Calculated properties

Q: What does r2SCAN give for Zn5Se3STe (Cm, no. 8) (+2% biaxial strain in the (001) plane, other dimensions held)?
A: The minimum optical phonon frequency ω_min at the Γ point (imaginary modes negative) is 52.36 cm^-1, the ⟨ε∞⟩ is 6.606 and the polarization-averaged long-wavelength refractive index is 2.570.

Q: What does PET-MAD-S 1.6+D3(BJ) (machine-learned potential) give for Ba2Ag2SeTeF2 (P4mm)?
A: The minimum optical phonon frequency ω_min at the Γ point (imaginary modes negative) is 55.05 cm^-1.

Task: estimate the PBEsol result for SrMg6In2 (P4/mmm).
Answer: minimum optical phonon frequency ω_min at the Γ point (imaginary modes negative) 61.32 cm^-1

Task: estimate the GAM result for Hg2STe (P3m1).
Answer: minimum optical phonon frequency ω_min at the Γ point (imaginary modes negative) 14.30 cm^-1

Task: estimate the PBEsol result for n = 2 Ruddlesden–Popper Sr3Ti2O7 (+2.25% shear strain between [100] and [001]).
Answer: minimum optical phonon frequency ω_min at the Γ point (imaginary modes negative) 82.76 cm^-1, ⟨ε∞⟩ 5.438 and polarization-averaged long-wavelength refractive index 2.332
Experimentally, unstrained Sr3Ti2O7 (I4/mmm) has an electronic permittivity of 4.7 (powder, infrared reflectivity fit).

Q: What does r2SCAN give for potassium azide (R-3m, no. 166) (+4.5% shear strain between [1-100] and [11-20])?
A: The minimum optical phonon frequency ω_min at the Γ point (imaginary modes negative) is 122.3 cm^-1, the ⟨ε∞⟩ is 2.142 and the polarization-averaged long-wavelength refractive index is 1.464.
As measured, unstrained KN3 (I4/mcm) has an electronic permittivity of 2.3.

Q: What does r2SCAN give for AlGeO3 (P-31m, no. 162) (at 10 GPa)?
A: The minimum optical phonon frequency ω_min at the Γ point (imaginary modes negative) is 201.2 cm^-1, the lattice thermal conductivity at 300 K, averaged over x, y and z is 58.87 W m⁻¹ K⁻¹, the lattice thermal conductivity perpendicular to the c axis at 300 K is 68.92 W m⁻¹ K⁻¹, the lattice contribution to the c-axis thermal conductivity at 300 K is 38.78 W m⁻¹ K⁻¹ and the direction-averaged lattice contribution to the thermal conductivity at 300 K with every element isotopically pure is 61.45 W m⁻¹ K⁻¹.

Task: estimate the PBEsol result for SiSn (P63mc, no. 186) (+2% biaxial strain in the (0001) plane).
Answer: minimum optical phonon frequency ω_min at the Γ point (imaginary modes negative) 28.31 cm^-1